Simulation summary

| compound | space group | experiment | functional | result |
|---|---|---|---|---|
| Cu2PbSnS5 | P3m1 | - | rev-vdW-DF2 | density ρ 5.812 g cm⁻³; avg. NN distance rNN 2.532 Å; lattice parameter a 3.709 Å; c 14.71 Å; S-site bond distance averaged over the first neighbor shell 2.537 Å |
| barium metaplumbate | Imma, no. 74 | a = 6.007, b = 8.476, c = 6.063 Å (diffraction, on the paper's own axes); BaPbO3 (perovskite, Pm-3m): density 8.3 g/cm³ | GGA-PBEsol | density ρ 8.330 g cm⁻³; avg. NN distance rNN 2.270 Å; lattice parameter a 6.020 Å; lattice parameter b 8.512 Å; c 6.109 Å; average Pb-site bond length (6 nearest neighbors) 2.170 Å |